DFT results

* monoclinic Be4ZnSe5 (space group P21): DD-r²SCANH with spin-orbit coupling calculated band gap 4.42 eV
* monoclinic HfCaSiO5 (space group C2/c): r2SCAN meta-GGA calculated band gap 5.60 eV
* monoclinic MgCa3Sb2N6 (space group C2/m): HSE06 hybrid DFT calculated band gap 2.86 eV
* monoclinic BiAsO3 (space group P21/m): G0W0 with spin-orbit coupling calculated band gap 3.21 eV
* tetragonal LaPbS (space group P4/nmm): HSE06 with spin-orbit coupling calculated band gap 0.00 eV
* rhombohedral Ra3As2O8 (space group R-3m): HSE06 hybrid DFT calculated band gap 5.78 eV
* triclinic MoHg3Mg8SbTe11 (space group P1): r²SCAN+rVV10 calculated band gap 0.38 eV
* monoclinic MgBi4O9 (space group P2/c): DD-RSH-CAM with spin-orbit coupling calculated band gap 3.13 eV
* triclinic VFeO4 (space group P-1): r²SCANh calculated band gap 3.16 eV [measured: VFeO4 (phase I, P-1): band gap 2.1 eV]
* rhombohedral In4CdAs4Se (space group R3m): G0W0 with spin-orbit coupling calculated band gap 0.24 eV
* tetragonal ordered Ge0.25Si0.75 (space group I-42d): HSE06+D3 calculated band gap 1.04 eV
* trigonal B2AsP (space group P3m1): HSE06 hybrid DFT calculated band gap 1.48 eV
* cubic ZnCu6Na4P16 (space group I-43m): DFT (PBEsol) calculated band gap 0.00 eV
* Mg2GeO4 (space group Fd-3m): HSE06 hybrid DFT calculated band gap 5.25 eV [measured: Mg2GeO4 (spinel, Fd-3m): optical gap 5.1 eV (film, spectroscopic ellipsometry)]
* orthorhombic BeZn3O4 (space group Pmn21): HSE06 hybrid DFT calculated band gap 3.51 eV
* Ge (space group Cmcm): r²SCAN+rVV10 calculated band gap 0.38 eV
* monoclinic TaGaCaO5 (space group C2/c): HSE06 hybrid DFT calculated band gap 5.35 eV
* triclinic Pb3P4O13 (space group P1): an optimally tuned hybrid with spin-orbit coupling calculated band gap 6.22 eV
* rhombohedral La2Se3 (space group R-3c): HSE06 hybrid DFT calculated band gap 3.13 eV [measured: La2Se3 (I-43d): band gap 2.3 eV]
* monoclinic TaMg2N3 (space group C2/c): r2SCAN meta-GGA calculated band gap 1.03 eV
* monoclinic Sn5O6 (space group P21/c): HSE06 hybrid DFT calculated band gap 2.13 eV
* trigonal NbO2F (space group P3121): r²SCAN+rVV10 calculated band gap 3.04 eV [measured: NbO2F (alloy, Pm-3m): band gap 3.2 eV]
* tetragonal AlGeAsO6 (space group P42nm): DD-r²SCANH with spin-orbit coupling calculated band gap 5.26 eV
* CuGe2N3 (space group Cmc21): r2SCAN meta-GGA calculated band gap 0.18 eV
* rhombohedral ZnCa2LiAsTe2 (space group R3m): HSE06 hybrid DFT calculated band gap 1.56 eV
* PbTiSnO6 (space group Pca21): HSE06 hybrid DFT calculated band gap 2.68 eV
* HfCu2Si2 (space group I4/mmm): MS2 calculated band gap 0.00 eV
* monoclinic SnCdAg2Se2S2 (space group Pm): HSE06 hybrid DFT calculated band gap 0.33 eV
* Li2SrSn2Te4 (space group R-3m): DD-RSH-CAM with spin-orbit coupling calculated band gap 1.55 eV
* In4GaAs5 (space group Imm2): HSE06 hybrid DFT calculated band gap 0.51 eV [measured: In0.8Ga0.2As (alloy, zinc blende, F-43m): band gap 0.56 eV (film, 77 K, photoluminescence)]
* monoclinic VSnO4 (space group C2/c): r2SCAN meta-GGA calculated band gap 2.78 eV
* monoclinic Al4Sb2Te2Se (space group Cc): an optimally tuned hybrid with spin-orbit coupling calculated band gap 2.36 eV